First-principles data

r2SCAN meta-GGA gives monoclinic gallium oxide (-1.6% uniaxial deformation along [100]) a mean lattice thermal conductivity at 300 K of 17.41 W/(m K) and a mean lattice thermal conductivity at 300 K with a single isotope of each element of 17.59 W/(m K). Experimentally, unstrained Ga2O3 (β, C2/m) has a thermal conductivity of 21 W/(m K).

HSE06 hybrid DFT predicts that IrTaZr2 (P42/mmc, #131) has a volume of 18.5 Å³ per atom.

r2SCAN meta-GGA gives Cu2AgAsTe4 (I-42m, #121) an energy of formation of -0.05 eV per atom.

MGGAC predicts that Sc2Mg2S2Se3 (P-3m1, #164) has a hole mass (harmonic mean over directions) of 0.807 m_e.

PET-OMat-S (machine-learned potential) gives L21 GaMnCo2 (uniaxial ε_[111] = +4.5%, ε⊥ = 0) (remark: without LO-TO splitting) a top optical phonon of 249 cm⁻¹. When GaMnCo2 (Fm-3m) is measured, the highest zone-centre phonon is 260 cm⁻¹ (film, room-temperature infrared reflectance and transmittance).

HSE06 hybrid DFT predicts that SnGeC6 (P3m1) has an elastic constant C33 of 655.2 GPa, an elastic constant C44 of 136.0 GPa, a Poisson's ratio (Hill average) of 0.245, a longitudinal speed of sound in a polycrystal of 8.460 km/s, a transverse speed of sound in a polycrystal of 4.916 km/s and an elastic Debye temperature of 762.4 K.

GGA-PBEsol gives AlNi4Lu (F-43m, #216) an energy of formation of -0.49 eV per atom.

r2SCAN meta-GGA predicts that AlInS2 (C2/m, #12) has a density of states within about 0.2 eV of the Fermi level of 0.040 states/eV per atom.

r2SCAN meta-GGA predicts that MgHgSe2 (Pmc21, #26) has a lowest optical phonon at the zone centre (negative if imaginary) of 20.91 cm⁻¹.

GGA-PBEsol gives Zn4AuAg3Zr4 (Imm2, #44) a longitudinal speed of sound in a polycrystal of 4.531 km/s, a transverse speed of sound in a polycrystal of 2.328 km/s and an elastic Debye temperature of 300.9 K.

r2SCAN meta-GGA gives SnCuAg2 (P4/mmm, #123) a density of 9.548 g/cm³, a mean distance to the nearest neighbour of 2.849 Å, a lattice constant a of 4.029 Å, a lattice constant c of 4.263 Å and a mean distance from the Ag site to its 12 nearest neighbours of 2.905 Å.

HSE06 hybrid DFT gives CdAu2SiTe4 (I-42m, #121) a calculated band gap of 0.37 eV.

HSEsol+SOC gives AlW2 (I4/mmm, #139) a density of states within about 0.2 eV of the Fermi level of 0.570 states/eV per atom and a mean Fermi velocity of 4.827 10⁵ m/s.

MACE-MPA-0 (machine-learned potential) gives InPdPtZr (Imm2, #44) a volume of 18.4 Å³ per atom.

r2SCAN meta-GGA predicts that Sn2Mg2Se3Te (Cm, #8) has a mean distance from the Sn site to its 6 nearest neighbours of 3.026 Å.

GGA-PBEsol predicts that Ag2IrTi (P4/mmm, #123) (remark: without LO-TO splitting) has a top optical phonon of 233 cm⁻¹.

GGA-PBEsol gives TiNb2N (P4/nmm) a bulk modulus of 205 GPa.

EV93 gives sodium hydrogen selenide (P21/m, #11) (remark: doubtful) a hole mass (harmonic mean over directions) of 0.825 m_e.

r²SCAN+rVV10 predicts that ZrNbVN3 (P-3m1) has an energy of formation of -1.44 eV per atom.

HSE06 hybrid DFT gives TaZr3C (Pm-3m, #221) a lowest optical phonon at the zone centre (negative if imaginary) of 106.9 cm⁻¹.

r2SCAN meta-GGA gives TaSn (P213) a Poisson's ratio (Hill average) of 0.370, a longitudinal speed of sound in a polycrystal of 4.154 km/s, a transverse speed of sound in a polycrystal of 1.889 km/s and an elastic Debye temperature of 233.8 K.

PET-MAD-S 1.6 (machine-learned potential) gives CuSrAsF (P4/nmm, #129) a volume of 18.2 Å³ per atom.

HSE06 hybrid DFT gives AlInNSb (R3m, #160) a calculated band gap of 0.00 eV.

r²SCAN+rVV10 predicts that Ba3Sb2O8 (R-3m) (-1.2% biaxial strain in the (0001) plane) has an energy relative to the unstrained cell of 1.780 meV/atom and a mean in-plane stress, positive in tension of -1.411 GPa.

HSE06+D3(BJ) predicts that TaSn2Se4Te2 (C2/m, #12) (-0.5% (001) biaxial strain) has a calculated band gap of 0.00 eV.

HSE06 hybrid DFT gives ZnCdMg6S8 (P4/mmm, #123) an energy of formation of -1.35 eV per atom.

AM05 predicts that CoNiS2 (R-3m, #166) has a net moment of 0.16 μB per atom.

r2SCAN meta-GGA predicts that Cu4FeS4 (I-42m, #121) (+2% uniaxial deformation along [001]) has a lattice constant a of 5.295 Å, a lattice constant c of 10.74 Å, a density of 4.834 g/cm³, a mean distance to the nearest neighbour of 2.295 Å, a shortest distance from S to its first shell of neighbours of 2.289 Å and a longest distance from S to its first shell of neighbours of 2.306 Å.

PET-OMAD-S (machine-learned potential) predicts that Ag2MgSiS4 (I-42m, #121) has a volume of 21.1 Å³ per atom.

GGA-PBEsol predicts that TiV4AlC2 (P-6m2) has a density of states within about 0.2 eV of the Fermi level of 0.920 states/eV per atom.

HSE06 hybrid DFT gives PdSrF6 (Fm-3m, #225) (+1% (001) biaxial strain) a lowest optical phonon at the zone centre (negative if imaginary) of -26.80 cm⁻¹.

r2SCAN meta-GGA gives ZrGe2O6 (Cm) (remark: doubtful) a hole mass (harmonic mean over directions) of 2.380 m_e.